Calculated properties

| Crystal | Space group | System | Functional | Remark | Result | experimental value |
|---|---|---|---|---|---|---|
| CsKGaInCl6 | R3 | - | GGA-PBEsol | - | Debye characteristic temperature from elastic data 151.3 K | - |
| ordered Mo0.5W0.5C | P-1, no. 2 | - | LDA (VWN) | - | DOS within ~0.4 eV of EF 0.455 states/eV per atom | - |
| AsMgPSi | I212121, no. 24 | - | r²SCAN+rVV10 | - | effective mass of electrons 0.34 m_0 | - |
| CGa2Re2Y | P4/mmm, no. 123 | - | vdW-DF-cx | - | DOS within ~0.2 eV of EF 0.446 states/eV per atom | - |
| Al2PSb | P-4m2 | +1% biaxial strain in the (110) plane | B3LYP | - | calculated min. direct gap 1.859 eV | - |
| Be4CN8Si3 | C2, no. 5 | -2.4% uniaxial strain along [001] | HSE | - | calculated electronic band gap 4.96 eV | - |
| w-BN | P63mc | -3% uniaxial strain along [11-20] | HSE | - | calculated electronic band gap 6.39 eV | unstrained BN (hexagonal, P63/mmc): band gap = 6.4 eV (approximate) |
| Hf6NiPt | Pm-3, no. 200 | - | GGA-PBEsol | - | frequency of the lowest Γ-point optical mode (negative values denote imaginary frequencies) 67.83 cm^-1 | - |
| Ga2AlPAs2 | P3m1 | - | HSE | - | calculated min. direct gap 1.988 eV; hole effective mass (harmonic mean over directions) 0.195 m_0; Voigt–Reuss–Hill shear modulus 49.37 GPa; VRH-averaged elastic modulus E 122.7 GPa; elastic modulus C11 154.2 GPa; elastic modulus C12 46.60 GPa | - |
| Na4P2Ra | R-3m, no. 166 | -2% uniaxial strain along [1-100] | HSE | - | calculated min. direct gap 1.328 eV; strain-induced change in total energy 1.971 meV/atom; σ_uniaxial (tensile > 0) -1.224 GPa | - |
| AlVO4 | P2/c | - | DD-RSH-CAM+SOC | - | calculated electronic band gap 3.67 eV | - |
| Bi2O7Sn2 | C2/m, no. 12 | - | r²SCAN | - | mean atomic volume 17.4 Å³/atom | - |
| CsSnFBr2 | P21/m | - | PBEsol+D3(BJ) | without LO-TO splitting | highest optical phonon frequency at Γ 419 cm^-1 | - |
| Cu2HgPbS4 | I-42m, no. 121 | at 4 GPa | WC | - | DOS within ~0.2 eV of EF 0.213 states/eV per atom | - |
| InO6Sr2Ta | Fm-3m, no. 225 | - | HSE | - | calculated min. direct gap 5.983 eV | InO6Sr2Ta (P21/c): band gap = 3.84 eV (powder, diffuse reflectance) |
| Al2GeSe | I-42d, no. 122 | - | GGA-PBEsol | - | effective mass of electrons 0.33 m_0 | - |
| Cd6Se5Te | P31m, no. 157 | - | r²SCAN | - | effective mass of electrons 0.10 m_0 | - |
| As2Cr | Pnnm, no. 58 | - | r²SCAN | not the ground state; doubtful: it relaxed to a cell whose proportions differ from the given one's by over 8% | Debye characteristic temperature from elastic data 388.6 K | - |
| I2Se2Zr | C2/m, no. 12 | +1% biaxial strain in the (001) plane | evGW@r²SCAN | - | calculated min. direct gap 2.637 eV | - |
| NbS2Se2Sn | P-6m2, no. 187 | at 1.5 GPa | rVV10 | - | DOS within ~0.2 eV of EF 0.611 states/eV per atom | - |
| Zr2Ti3Ir | R-3m | - | PBEsol+DMFT | - | highest long-lived on-site d-electron moment in the paramagnetic (PM) phase 0.147 Bohr magnetons; maximum instantaneous local moment of a d shell 1.632 Bohr magnetons; quasi-particle mass in units of the bare band mass 1.138 | - |
| Al3BN2P2 | P-4m2, no. 115 | - | RPA@r²SCAN | - | E_f -0.90 eV per atom | - |
| Na4Ni3Pd3 | Cm, no. 8 | - | r²SCAN | - | DOS within ~0.4 eV of EF 0.651 states/eV per atom; spin polarization near EF -58.74 %; largest single-site spin moment (m_max) 0.941 Bohr magnetons | - |
| ordered K0.5Na0.5PbBr3 | R3, no. 146 | - | HSE | - | calculated electronic band gap 3.48 eV | - |